Simulation summary

Formula, Symmetry, System, experimental value, Functional, Remark, Result
FeCd2, Cmcm, on the lattice of FeZn2, -, DFT-PBEsol, -, density of states within about 0.2 eV of the Fermi level 0.390 states/eV per atom; spin polarisation near the Fermi level -18.82 %; largest spin moment on one atom 2.088 μB
MgBe3S2Te2, Amm2, -, -, hybrid DFT (HSE06), -, calculated band gap 1.70 eV
Ru5Ga, Cmmm, -, -, DFT-PBEsol, without LO-TO splitting, highest zone-center phonon 246 cm-1
ZnIn2, Cmmm, -, -, DFT-PBEsol, -, "density of states within about 0.2 eV of the Fermi level 0.417 states/eV per atom; Drude plasma energy (mean over directions) 10.40 eV; resistivity times mean free path, ρλ (mean over directions) 6.826 10⁻¹⁶ Ω m²"
CdB2O4, Cccm, -, -, hybrid DFT (HSE06), -, calculated band gap 4.83 eV
SrErIr4, F-43m, -, -, DFT-PBEsol, -, density 15.78 g/cm³; mean distance to the nearest neighbour 2.820 Å; lattice constant a 7.553 Å; mean distance from the Er site to its 16 nearest neighbours 3.166 Å
CsH, R3m, -, "CsH (Fm-3m): cohesive energy 82.7 kcal/mol, or 1.79 eV per atom (298 K)", AFQMC, -, cohesive energy 1.789 eV/atom
full-Heusler Co2FeAl, -, -1.2% axial strain in the [001] direction, -, hybrid DFT (HSE06), -, calculated band gap 0.00 eV
Mg4TaO5, I4/m, -, -, hybrid DFT (HSE06), -, formation energy -2.17 eV/atom
Cr3WSb8, P422, -2.4% biaxial strain in the (110) plane, -, r2SCAN+rVV10, -, magnetic moment 0.77 μB/atom
Ti3RuZnCd, I4/mmm, -, -, hybrid DFT (HSE06), -, transverse speed of sound in a polycrystal 2.906 km/s; elastic Debye temperature 383.7 K
Mo2GaC, P-6m2, -, -, PET-OMAD-S (machine-learned potential), -, formation energy -0.16 eV/atom
ZrTiPd, Cmcm, -, -, PET-OMat-S (machine-learned potential), -, bulk modulus 122 GPa
LaNi2Al3, P6/mmm, -, LaNi2Al3 (Cmcm): volume 17.06 Å³/atom (diffraction), DFT-PBEsol, -, volume 16.5 Å³/atom
Pb3Ge5, R3m, -, -, DFT (r2SCAN), -, formation energy 0.19 eV/atom
CsRbPtH2, R3m, -, -, DFT (r2SCAN), -, electron effective mass 0.70 m_e
MoNiSn, P63/mmc, constrained to the NbNiSn lattice, -, DFT (r2SCAN), -, magnetic moment 0.46 μB/atom
Sr2AgAuO4, C2/m, "+1% biaxial strain in the (100) plane, other dimensions held", -, DFT-PBEsol, without LO-TO splitting, highest zone-center phonon 551 cm-1
Sc3TaO7, C2221, -, -, hybrid DFT (HSE06), -, calculated smallest direct gap 5.241 eV
Ba3HfTi2O9, P-3m1, -, -, DFT (r2SCAN), -, formation energy -3.49 eV/atom
AgIO3, R3m, -, AgIO3 (Pca21): band gap 3.4 eV (approximate value), DFT-PBEsol, -, calculated smallest direct gap 1.936 eV
Pd3In, Pm-3m, +0.8% axial strain in the [110] direction, -, SevenNet-0 (machine-learned potential), -, lowest optical phonon at the zone centre (negative if imaginary) 99.55 cm⁻¹
Mo3In, Cmmm, -, -, PET-OMat-S (machine-learned potential), -, formation energy 0.23 eV/atom
BaAu2Ga2, I4/mmm, -, -, PET-OMat-S (machine-learned potential), -, elastic constant C44 23.49 GPa; Poisson's ratio (Hill average) 0.370; longitudinal speed of sound in a polycrystal 2.879 km/s; transverse speed of sound in a polycrystal 1.308 km/s; elastic Debye temperature 152.2 K
LaPdGe2Si, I4mm, -, -, OFR2, -, formation energy -0.72 eV/atom
KNaCdSnS4, I-4, -, -, SCAN+rVV10, doubtful: the cell and its end members may not have kept one structure, energy of mixing from K2CdSnS4 and Na2CdSnS4 in the I-4 structure -20.56 meV/atom
MgBeSe2, I-42d, -, -, r2SCAN+D3(BJ)-ATM, -, hole mass (harmonic mean over directions) 0.553 m_e
ZnHfO3, R3c, -, -, r2SCAN+D3(BJ)-ATM, -, mean electronic relative permittivity 4.380; long-wavelength refractive index (mean over directions) 2.093; birefringence (extraordinary less ordinary index) -0.032
6R-PbI2, -, -, -, r2SCAN+rVV10, -, lowest optical phonon at the zone centre (negative if imaginary) 60.12 cm⁻¹; mean lattice thermal conductivity at 300 K 0.872 W/(m K); lattice thermal conductivity across the c axis at 300 K 1.065 W/(m K); lattice thermal conductivity along the c axis at 300 K 0.486 W/(m K); mean lattice thermal conductivity at 300 K with a single isotope of each element 0.872 W/(m K)
ScAuO2, P63/mmc, (0001)-plane biaxial strain: +0.5%, -, optB88-vdW, -, calculated band gap 1.99 eV
Ti4Ru3Ag, Pmmm, -, -, DFT (r2SCAN), -, density 8.333 g/cm³; mean distance to the nearest neighbour 2.649 Å; lattice constant a 3.090 Å; lattice constant b 4.431 Å; lattice constant c 8.769 Å; mean distance from the Ag site to its 8 nearest neighbours 2.734 Å
AgCuF6, P312, sheared by +1.2% between the [11-20] and [1-100] axes, -, DFT-PBEsol, -, largest spin moment on one atom 0.620 μB; energy relative to the unstrained cell 0.136 meV/atom; shear stress 0.303 GPa